## Heusler HfRu₂Sn (Fm3̄m)
r2SCAN results
volume: 16.4 Å3/atom

## Li3H3I2ClBr3 (Cm)
MACE-MPA-0+D3(BJ) (machine-learned potential) results
volume: 24.7 Å3/atom

## CsBiF₄ (P4/mmm)
r2SCAN results
volume: 18.8 Å3/atom

## Ba2PCl (R-3m)
LDA results
volume: 32.7 Å3/atom
experimental value: volume = 35.15 Å³/atom (diffraction)